{"compound": "Bi16Sc15ZrS48", "space_group": "No. 146", "method": "r2SCAN meta-GGA", "highest magnetic moment on any atom [μ_B]": 0.29, "saturation magnetisation μ_0M_s [T]": 0.00, "energy of the lowest non-ferromagnetic order relative to the ferromagnetic state [meV per magnetic atom]": -6}
{"compound": "TiTa4S10", "space_group": "No. 160", "method": "r2SCAN+rVV10", "remark": "the magnetic order is undecided", "highest magnetic moment on any atom [μ_B]": 0.30, "saturation magnetisation μ_0M_s [T]": 0.11, "magnitude of the spin polarisation of the Fermi-level density of states [%]": 47, "energy of the lowest non-ferromagnetic order relative to the ferromagnetic state [meV per magnetic atom]": 0.0}
{"compound": "Fe4Ga2O9", "space_group": "Cc", "method": "r2SCAN+U", "highest magnetic moment on any atom [μ_B]": 3.93, "saturation magnetisation μ_0M_s [T]": 0.00, "energy of the lowest non-ferromagnetic order relative to the ferromagnetic state [meV per magnetic atom]": -162}
{"compound": "WCo", "space_group": "No. 194", "method": "r2SCAN meta-GGA", "remark": "the magnetic order is undecided", "highest magnetic moment on any atom [μ_B]": 0.73, "saturation magnetisation μ_0M_s [T]": 0.00, "magnitude of the spin polarisation of the Fermi-level density of states [%]": 0.00, "energy of the lowest non-ferromagnetic order relative to the ferromagnetic state [meV per magnetic atom]": -1}
{"compound": "La3MoSi6O18", "space_group": "P3", "method": "r2SCAN meta-GGA", "remark": "the magnetic order is undecided", "highest magnetic moment on any atom [μ_B]": 1.73, "saturation magnetisation μ_0M_s [T]": 0.09, "energy of the lowest non-ferromagnetic order relative to the ferromagnetic state [meV per magnetic atom]": 0.0}
{"compound": "Fe2GaAl", "space_group": "No. 47", "method": "r2SCAN meta-GGA", "highest magnetic moment on any atom [μ_B]": 2.57, "saturation magnetisation μ_0M_s [T]": 0.00, "magnitude of the spin polarisation of the Fermi-level density of states [%]": 0.00, "energy of the lowest non-ferromagnetic order relative to the ferromagnetic state [meV per magnetic atom]": -31}
{"compound": "La5Sb3", "space_group": "No. 193", "method": "r2SCAN+rVV10", "remark": "the magnetic order is undecided", "highest magnetic moment on any atom [μ_B]": 0.29, "saturation magnetisation μ_0M_s [T]": 0.07, "magnitude of the spin polarisation of the Fermi-level density of states [%]": 16, "energy of the lowest non-ferromagnetic order relative to the ferromagnetic state [meV per magnetic atom]": 1}
{"compound": "NaAg7(P2O7)4", "space_group": "C2", "method": "r2SCAN meta-GGA", "highest magnetic moment on any atom [μ_B]": 0.44, "saturation magnetisation μ_0M_s [T]": 0.00}
{"compound": "KMn2N2", "space_group": "No. 139", "method": "r2SCAN meta-GGA", "remark": "the magnetic order is undecided", "highest magnetic moment on any atom [μ_B]": 3.04, "saturation magnetisation μ_0M_s [T]": 0.00, "magnitude of the spin polarisation of the Fermi-level density of states [%]": 0.00, "energy of the lowest non-ferromagnetic order relative to the ferromagnetic state [meV per magnetic atom]": -281}
{"compound": "GdPdZn", "space_group": "No. 189", "method": "r2SCAN meta-GGA", "remark": "the magnetic order is undecided", "highest magnetic moment on any atom [μ_B]": 7.12, "saturation magnetisation μ_0M_s [T]": 0.00, "magnitude of the spin polarisation of the Fermi-level density of states [%]": 0.00, "energy of the lowest non-ferromagnetic order relative to the ferromagnetic state [meV per magnetic atom]": -1}
{"compound": "CrSI", "space_group": "No. 59", "method": "r2SCAN+rVV10", "remark": "the magnetic order is undecided", "highest magnetic moment on any atom [μ_B]": 2.80, "saturation magnetisation μ_0M_s [T]": 0.46, "energy of the lowest non-ferromagnetic order relative to the ferromagnetic state [meV per magnetic atom]": 0.0}
{"compound": "AgCd15O8Te8", "space_group": "C2", "method": "r2SCAN meta-GGA", "remark": "the magnetic order is undecided", "highest magnetic moment on any atom [μ_B]": 0.18, "saturation magnetisation μ_0M_s [T]": 0.02, "energy of the lowest non-ferromagnetic order relative to the ferromagnetic state [meV per magnetic atom]": 0.0}
{"compound": "AgPd2F5", "space_group": "No. 12", "method": "r2SCAN+rVV10", "highest magnetic moment on any atom [μ_B]": 1.36, "saturation magnetisation μ_0M_s [T]": 0.00, "energy of the lowest non-ferromagnetic order relative to the ferromagnetic state [meV per magnetic atom]": -3}
{"compound": "tetragonal spinel copper manganite", "method": "r2SCAN meta-GGA", "highest magnetic moment on any atom [μ_B]": 2.98, "saturation magnetisation μ_0M_s [T]": 0.00, "magnitude of the spin polarisation of the Fermi-level density of states [%]": 0.00, "energy of the lowest non-ferromagnetic order relative to the ferromagnetic state [meV per magnetic atom]": -8}
{"compound": "GaMoO2", "space_group": "No. 13", "method": "r2SCAN meta-GGA", "highest magnetic moment on any atom [μ_B]": 0.42, "saturation magnetisation μ_0M_s [T]": 0.00, "magnitude of the spin polarisation of the Fermi-level density of states [%]": 0.00}
{"compound": "Sr16Mn7HfMo8O48", "space_group": "No. 2", "method": "r2SCAN+U", "remark": "the magnetic order is undecided", "highest magnetic moment on any atom [μ_B]": 4.17, "saturation magnetisation μ_0M_s [T]": 0.03, "energy of the lowest non-ferromagnetic order relative to the ferromagnetic state [meV per magnetic atom]": -15}
{"compound": "Sr5Tl3", "space_group": "No. 140", "method": "r2SCAN meta-GGA", "highest magnetic moment on any atom [μ_B]": 0.20, "saturation magnetisation μ_0M_s [T]": 0.00, "magnitude of the spin polarisation of the Fermi-level density of states [%]": 0.00, "energy of the lowest non-ferromagnetic order relative to the ferromagnetic state [meV per magnetic atom]": -8}
{"compound": "Mn2Pd6B", "space_group": "P4/mmm", "method": "r2SCAN meta-GGA", "highest magnetic moment on any atom [μ_B]": 4.31, "saturation magnetisation μ_0M_s [T]": 0.83, "magnitude of the spin polarisation of the Fermi-level density of states [%]": 32, "energy of the lowest non-ferromagnetic order relative to the ferromagnetic state [meV per magnetic atom]": 29}
{"compound": "NiRh3", "space_group": "No. 194", "method": "OFR2", "highest magnetic moment on any atom [μ_B]": 0.97, "saturation magnetisation μ_0M_s [T]": 0.59, "magnitude of the spin polarisation of the Fermi-level density of states [%]": 29, "energy of the lowest non-ferromagnetic order relative to the ferromagnetic state [meV per magnetic atom]": 33}
{"compound": "GdTl", "space_group": "No. 123", "method": "r2SCAN meta-GGA", "highest magnetic moment on any atom [μ_B]": 7.45, "saturation magnetisation μ_0M_s [T]": 0.00, "magnitude of the spin polarisation of the Fermi-level density of states [%]": 0.00, "energy of the lowest non-ferromagnetic order relative to the ferromagnetic state [meV per magnetic atom]": -36}
{"compound": "Zn7CoTa16N32", "space_group": "No. 1", "method": "r2SCAN meta-GGA", "highest magnetic moment on any atom [μ_B]": 2.39, "saturation magnetisation μ_0M_s [T]": 0.00, "energy of the lowest non-ferromagnetic order relative to the ferromagnetic state [meV per magnetic atom]": -2}
{"compound": "O'3-NaNiO2", "space_group": "C2/m", "experimental value": "ordered moment 1 μB (monoclinic Jahn-Teller distorted layered structure, powder, for Ni, neutron diffraction)", "method": "GGA-PBEsol", "highest magnetic moment on any atom [μ_B]": 0.65, "saturation magnetisation μ_0M_s [T]": 0.00, "energy of the lowest non-ferromagnetic order relative to the ferromagnetic state [meV per magnetic atom]": -2}
{"compound": "Fe3B4", "space_group": "No. 71", "method": "r2SCAN meta-GGA", "highest magnetic moment on any atom [μ_B]": 1.82, "saturation magnetisation μ_0M_s [T]": 0.00, "magnitude of the spin polarisation of the Fermi-level density of states [%]": 0.00, "energy of the lowest non-ferromagnetic order relative to the ferromagnetic state [meV per magnetic atom]": -12}
{"compound": "Sr2FeTaO6", "space_group": "No. 12", "method": "r2SCAN+rVV10", "highest magnetic moment on any atom [μ_B]": 3.94, "saturation magnetisation μ_0M_s [T]": 0.00, "energy of the lowest non-ferromagnetic order relative to the ferromagnetic state [meV per magnetic atom]": -31}